Simulation summary

Task: estimate the PET-OMat-S (machine-learned potential) result for a neutral Ge vacancy (V_{Ge}) (site 2 of 2) in GeSi2N4 (space group Pm) (28 atoms per supercell, pure elements as reference).
Answer: formation enthalpy 8.7 eV

Task: estimate the HSE06@PBE result for the (100) surface of rutile SnO2 (space group P42/mnm) (9.7 Å film).
Answer: electron affinity χ 6.4 eV
As measured, SnO2 (P42/mnm) has an electron affinity of 4.5 eV.

Q: What does PBE+D3(BJ) give for an ultrathin sheet of ZrSSe (space group P3m1) (number of layers: 3)?
A: The energy of cleavage is 0.5 J/m^2.

Task: estimate the DFT-r2SCAN result for a neutral Mn vacancy (V_{Mn}) in B20 MnSi (space group P2_13) (manganese-rich, 32 atoms/cell).
Answer: formation enthalpy 1.8 eV

Task: estimate the SevenNet-0 (machine-learned potential) result for BaFe2PAs (space group I4mm).
Answer: lowest Γ-point phonon frequency excluding acoustic modes (imaginary reported as negative) 71.55 1/cm

Task: estimate the rev-vdW-DF2 result for a sheet of orthorhombic TlF (space group Pbcm) (2 layers).
Answer: energy of cleavage 0.2 J/m^2

Q: What does DFT-PBEsol give for WS2 (space group P63/mmc)?
A: The computed widest DOS gap near the Fermi level EF is 0.822 eV and the computed energy separation between the highest filled and lowest empty states is 0.822 eV.
In experiments on it, the band gap is 1.49 eV (scanning tunnelling spectroscopy).

Task: estimate the PET-OMat-S (machine-learned potential) result for SnSiGe2 (space group P-4m2).
Answer: Debye temperature (elastic) 304.6 K

Q: What does DFT-PBEsol give for rutile VO2 (space group P42/mnm)?
A: The N(E) within ~0.2 eV of EF is 0.502 states/eV per atom, the spin polarisation in the vicinity of the Fermi level is 86.65 % and the largest local spin magnetic moment μ_spin is 1.002 μB.

Q: What does DFT-PBE give for Al substituting for Si in Zr2Si (space group I4/mcm) (1 in 8)?
A: The N(E) within ~0.4 eV of EF is 0.615 states/eV per atom.

Task: estimate the DFT-PBE result for the (001) face of Au4Ag (space group Immm) (film 22.1 angstroms in thickness).
Answer: nearest-neighbor distance averaged over all atoms 2.886 Å, vertical distance between the film's topmost and bottommost nuclei 20.33 Å and min. internuclear distance 2.845 Å

Q: What does r2SCAN+D3(BJ)-ATM give for an ultrathin sheet of Sn3ZnO4 (space group Pmm2) (number of layers: 2) (remark: doubtful)?
A: The electron affinity χ is 3.6 eV.

Q: What does DFT-PBEsol give for LiMg7 (space group P-6m2)?
A: The cell length a is 3.182 Å and the lattice parameter c is 20.14 Å.

Q: What does DFT (LDA) give for the (10-10) surface of 4H-SiC (space group P63mc) (10.7 Å film, hydrogen-capped)?
A: The IP is 4.9 eV.

Task: estimate the DFT-PBEsol result for an ultrathin sheet of In2AsBi.
Answer: N(E) within ~0.4 eV of EF 0.263 states/eV per atom

Task: estimate the PET-OMAD-S (machine-learned potential) result for Al8Sb7As (space group Fmm2).
Answer: mean atomic volume 28 Å^3/atom

Q: What does DFT-PBEsol give for the (11-20) face of TiNbN2 (space group P-6m2) (film 8.8 angstroms in thickness)?
A: The magnetization M is 0.0 μB/atom.

Q: What does DFT-PBEsol give for Pb3CdTe4 (space group R-3m)?
A: The mean atomic volume is 32 Å^3/atom.

Task: estimate the DFT-PBE result for ordered Nb0.5Ta0.5TiO4 (space group C2/m).
Answer: computed energy gap 0.0 eV

Task: estimate the optB86b-vdW result for ordered BaPd2PSb0.5As0.5 (space group I4mm) (remark: doubtful: it includes the strain energy of another functional's geometry).
Answer: enthalpy of formation -0.7 eV/atom

Task: estimate the DFT-PBE result for the (110) face of MnCo2Au (space group Pmm2) (film 4.3 angstroms in thickness).
Answer: E_surf 1.5 J/m^2

Task: estimate the DFT-r2SCAN result for a neutral Sb vacancy (V_{Sb}) (site 1 of 3) in ordered In0.75Ga0.25P0.25Sb0.75 (space group Pmm2) (32-site supercell).
Answer: net spin magnetisation per cell 0.926 μB and largest local spin magnetic moment μ_spin 0.093 μB

Task: estimate the DFT-r2SCAN result for ordered Sn0.5Ge0.25Si0.25 (space group P-4m2).
Answer: cell length a 4.297 Å and lattice parameter c 6.051 Å

Task: estimate the DFT-PBE result for Sb substituting for Ge in WGeSi (space group I4mm) (1 in 9).
Answer: energy of substitution 1.5 eV

Task: estimate the DFT (LDA) result for a Zn substitutional on In (Zn_{In}) in Zr2InC MAX phase (on 1 of 8 sublattice sites) (remark: doubtful: it includes the strain energy of another functional's geometry).
Answer: energy of substitution 1.1 eV

Q: What does DFT-PBE give for a neutral H interstitial defect (H_{i}) in PbGeC2 (space group P-4m2) (32-site supercell)?
A: The net spin magnetisation per cell is 0.905 μB and the largest local spin magnetic moment μ_spin is 0.227 μB.

Task: estimate the DFT-PBEsol result for the (111) face of antifluorite Li2Te (space group Fm-3m) (film 7.4 angstroms in thickness).
Answer: nearest-neighbor distance averaged over all atoms 2.738 Å, vertical distance between the film's topmost and bottommost nuclei 5.122 Å and min. internuclear distance 2.712 Å

Task: estimate the DFT-PBEsol result for NbTa2TiO8 (space group P-1).
Answer: N(E) within ~0.4 eV of EF 0.507 states/eV per atom, spin polarisation in the vicinity of the Fermi level 3.10 % and largest local spin magnetic moment μ_spin 0.090 μB

Task: estimate the vdW-DF result for BaPbTiSnO6 (space group Imm2) (remark: doubtful).
Answer: hole effective mass mh* harmonically averaged over directions 1.518 m0

Task: estimate the DFT-PBE result for ordered Sn0.25Ge0.75S0.375Se0.625 (space group Pm).
Answer: hole effective mass mh* harmonically averaged over directions 0.340 m0

Q: What does DFT-r2SCAN give for Mo2RuIrO8 (space group P2/m)?
A: The Ru–neighbour distance averaged over the 6 closest atoms is 2.021 Å and the Mo–neighbour distance averaged over the 6 closest atoms is 1.980 Å.

Task: estimate the DFT-PBE result for the (100) face of ZrBrCl (space group P4/nmm) (film 11.6 angstroms in thickness).
Answer: nearest-neighbor distance averaged over all atoms 2.626 Å, vertical distance between the film's topmost and bottommost nuclei 10.74 Å and min. internuclear distance 2.542 Å